Simulation summary

crystal & space group & case & method & remark & result & lab value \\
\hline
1T-vanadium disulfide & - & at 6 GPa & LDA & - & average volume per atom 14.4 Å³/atom & - \\
Ba$_{6}$NiAu & P$\bar{3}$1c & - & HSE & - & C$_{33}$ 27.93 GPa; C$_{44}$ 7.38 GPa; ν$_{H}$ 0.244; longitudinal acoustic velocity (polycrystalline average) 2.313 km/s; aggregate shear-wave velocity V$_{S}$ 1.347 km/s; θ$_{D}$ from elastic constants 119.1 K & - \\
As$_{2}$STe$_{2}$ & P2/m & - & PBEsol+D3(BJ) & - & theoretical minimum direct band gap 0.224 eV & - \\
Pd6AuLi & P4/mmm & - & LDA & - & theoretical energy gap 0.00 eV & - \\
orthorhombic barium metasilicate & - & at 3 GPa & GGA-PBEsol & - & average volume per atom 15.1 Å³/atom & - \\
Ni$_{3}$Pt$_{9}$Al$_{4}$ & Amm2 & - & SevenNet-l3i5 (machine-learned potential) & - & G$_{VRH}$ 64.14 GPa; Young's modulus E in the Hill approximation 174.5 GPa; ν$_{H}$ 0.361; longitudinal acoustic velocity (polycrystalline average) 4.458 km/s; aggregate shear-wave velocity V$_{S}$ 2.082 km/s; θ$_{D}$ from elastic constants 287.5 K & - \\
GdInS$_{2}$ & R$\bar{3}$m & - & MACE-MPA-0 (machine-learned potential) & - & bulk modulus K 33 GPa & - \\
FeIr2Al4 & I4/mmm & - & MACE-MPA-0 (machine-learned potential) & - & formation energy -0.65 eV/atom & - \\
Re$_{3}$Se$_{2}$Te$_{4}$ & P$\bar{6}$m2 & - & HSE & doubtful: it includes the strain energy of another functional's geometry & formation energy 0.06 eV/atom & - \\
AuGaBrI3 & P1 & - & r2SCAN+D3(BJ) & doubtful: this method may have relaxed the cell to another structure than the given one & reciprocal of the direction-averaged inverse hole effective mass 1.052 mₑ & - \\
Sr$_{2}$CrO$_{3}$H & Immm & - & r²SCAN & not the ground state & average volume per atom 12.8 Å³/atom & - \\
NiPd$_{4}$In & Cmmm & at 1.5 GPa & r²SCAN & - & average volume per atom 14.8 Å³/atom & - \\
Cd3Zn5Se4Te4 & R3m & -2.25% uniaxial strain along [0001] & PET-OMAD-S (machine-learned potential) & - & average volume per atom 27.1 Å³/atom & - \\
MoPt$_{5}$ & P$\bar{6}$2m & - & MACE-MPA-0 (machine-learned potential) & - & formation energy -0.20 eV/atom & - \\
LaZrN$_{2}$ & R$\bar{3}$m & - & rev-vdW-DF2 & - & DOS near E$_{F}$ (about ±0.2 eV) 0.274 states/eV per atom; average v$_{F}$ 7.246 10⁵ m/s & - \\
NaAg$_{3}$HfS$_{4}$ & Imm2 & - & LDA & - & theoretical energy gap 1.28 eV & - \\
MgPd3Cu2 & P-3m1 & +3% biaxial strain in the (10-10) plane & GGA-PBEsol & doubtful: the k-mesh, or the interpolation on it, may be too coarse & DOS near E$_{F}$ (about ±0.2 eV) 0.227 states/eV per atom & - \\
Na$_{5}$NpO$_{6}$ & C2/m & - & PET-OMat-S+D3(BJ) (machine-learned potential) & - & average volume per atom 12.7 Å³/atom & volume = 13.07 Å³/atom (298 K, diffraction) \\
Ca$_{3}$YNP$_{2}$ & Immm & - & HSE & - & theoretical energy gap 1.34 eV & - \\
Ru$_{10}$CuPd & P$\bar{6}$m2 & - & r²SCAN & - & DOS near E$_{F}$ (about ±0.4 eV) 0.851 states/eV per atom & - \\
Au$_{8}$Zn$_{2}$Ga & C2/m & - & r²SCAN & - & crystallographic density D$_{x}$ 15.81 g/cm3; average nearest-neighbor distance 2.659 Å; conventional unit-cell parameter β 104.9 deg; mean Ga-site bond distance (CN = 12) 2.948 Å & - \\
HfVSb & I4/mmm & +1% biaxial strain in the (110) plane & r²SCAN & - & unit-cell parameter a 4.057 Å; lattice parameter c 14.20 Å; crystallographic density D$_{x}$ 9.981 g/cm3; average nearest-neighbor distance 2.809 Å; shortest Sb–X distance (X in the first shell) 2.778 Å; longest center-to-vertex distance in the Sb coordination polyhedron 2.954 Å & - \\
ordered Ga$_{0.625}$Al$_{0.375}$Sb & Amm2 & - & GGA-PBEsol & - & average volume per atom 28.9 Å³/atom & - \\
Sr$_{2}$ZrSnO$_{6}$ & Fm$\bar{3}$m & - & r²SCAN & - & average volume per atom 13.8 Å³/atom & - \\